First-principles data

As measured, CoFe0.5Al0.5 (Pm-3m) has an ordered moment of 2.68 μB (film, 10 nm, for Fe, 300 K, XMCD sum rules). At the DFT (PBEsol) level, Co2FeAl (Fm-3m) shows a density of states within about 0.4 eV of the Fermi energy of 0.443 states/eV per atom, a spin polarization near E_F of -1.82 % and a highest spin magnetic moment among all atomic sites of 2.696 μ_B.
According to DFT (PBEsol), Ga substituting for Ta in rock-salt TaC (Fm-3m) (1 in 27) has a density of states within about 0.4 eV of the Fermi energy of 0.287 states/eV per atom.
At the DFT (r2SCAN) level, Ga_Al (8-fold site) in HfMnIr₂Co₂Al₂ (P-4m2, tetragonal) (on 1 of 8 sublattice sites) shows a density of states within about 0.4 eV of the Fermi energy of 0.250 states/eV per atom, a spin polarization near E_F of 45.08 %, a total spin magnetic moment of the cell of 20.19 μ_B and a highest spin magnetic moment among all atomic sites of 3.420 μ_B.
According to DFT-LDA, MnAu4Al2 (I4/mmm) has a density of states within about 0.4 eV of the Fermi energy of 0.466 states/eV per atom and a highest spin magnetic moment among all atomic sites of 3.203 μ_B.
At the r²SCAN+SOC level, neutral Krᵢ in Mg₃Si₂ (P4/mbm, tetragonal) (supercell size: 40 atoms) shows a density of states within about 0.4 eV of the Fermi energy of 0.266 states/eV per atom.
At the mBEEF level, Ba₈Sr₆Ir (R-3, rhombohedral) shows a density of states within about 0.4 eV of the Fermi energy of 1.180 states/eV per atom.
At the DFT (r2SCAN) level, Sn_Ga in Hf₂Cu₂Ga (P4/mbm, tetragonal) (on 1 of 6 sublattice sites) shows a density of states within about 0.4 eV of the Fermi energy of 0.495 states/eV per atom.
At the r²SCAN+SOC level, neutral V_Sr in ordered SrCu₂As₀.₅Sb₁.₅ (P-4m2, tetragonal) (supercell size: 30 atoms) shows a density of states within about 0.4 eV of the Fermi energy of 0.335 states/eV per atom.
According to rev-vdW-DF2, Sb_As in Sr₂Ru₂As₂N (C2/m, monoclinic) (on 1 of 8 sublattice sites) has a density of states within about 0.4 eV of the Fermi energy of 0.507 states/eV per atom.
According to DFT (r2SCAN), Ba₃Mg₂In₇ (R-3m, rhombohedral) has a density of states within about 0.4 eV of the Fermi energy of 0.432 states/eV per atom.
According to DFT (PBEsol), HfZrMoZn (F-43m, cubic) has a density of states within about 0.4 eV of the Fermi energy of 0.799 states/eV per atom.
According to r²SCAN+SOC, neutral V_Al in Sc₄AgCu₂Al (R-3m, rhombohedral) (supercell size: 32 atoms) has a density of states within about 0.4 eV of the Fermi energy of 0.781 states/eV per atom.
At the hybrid DFT (HSE06) level, neutral La_Ca in CaLaFe₂O₆ (R32, rhombohedral) (supercell size: 40 atoms) shows a density of states within about 0.4 eV of the Fermi energy of 0.090 states/eV per atom, a spin polarization near E_F of 100 %, a total spin magnetic moment of the cell of 37 μ_B and a highest spin magnetic moment among all atomic sites of 3.959 μ_B.
According to WC, Y₂RuCoSi₂ (P-4m2, tetragonal) has a density of states within about 0.4 eV of the Fermi energy of 0.600 states/eV per atom.
According to hybrid DFT (HSE06), ZrCoCu₂ (Fmmm, orthorhombic) has a density of states within about 0.4 eV of the Fermi energy of 0.240 states/eV per atom.
According to hybrid DFT (HSE06), As_Ge in V₄GaGe (P4/mmm, tetragonal) (on 1 of 4 sublattice sites) has a density of states within about 0.4 eV of the Fermi energy of 0.425 states/eV per atom.
At the DFT (r2SCAN) level, Ru_Co (site 2 of 7) in FeCo₇Ni₂ (P3m1, trigonal) (x_Ru = 3.57%) shows a density of states within about 0.4 eV of the Fermi energy of 0.757 states/eV per atom, a spin polarization near E_F of -65.36 %, a total spin magnetic moment of the cell of 66.32 μ_B and a highest spin magnetic moment among all atomic sites of 2.865 μ_B.
At the DFT-LDA level, Sc4AsS2 (P21/m) shows a density of states within about 0.4 eV of the Fermi energy of 0.621 states/eV per atom.
According to DFT (r2SCAN), Ga_Au (next to 3 In and 6 Lu) in LuAuIn (P31m, trigonal) (on 1 of 9 sublattice sites) has a density of states within about 0.4 eV of the Fermi energy of 0.340 states/eV per atom.
According to DFT (PBEsol), neutral V_Sn (next to 4 Si) in SnSi₄C (Cm, monoclinic) (supercell size: 36 atoms) has a density of states within about 0.4 eV of the Fermi energy of 0.224 states/eV per atom.
At the HSE12 level, Sc₂HfZr₂Co₂ (P1, triclinic) shows a density of states within about 0.4 eV of the Fermi energy of 0.725 states/eV per atom.
According to DFT (PBEsol), Ag₅Cu₃ (P4/mmm, tetragonal) has a density of states within about 0.4 eV of the Fermi energy of 0.288 states/eV per atom.
At the DFT (r2SCAN) level, C_P (8-fold site) in La₂Cu₂P₃ (P-1, triclinic) (on 1 of 12 sublattice sites) shows a density of states within about 0.4 eV of the Fermi energy of 0.293 states/eV per atom.
At the r²SCAN-L level, Sn_Si in ditantalum silicide (I4/mcm, tetragonal) (on 1 of 8 sublattice sites) shows a density of states within about 0.4 eV of the Fermi energy of 0.599 states/eV per atom.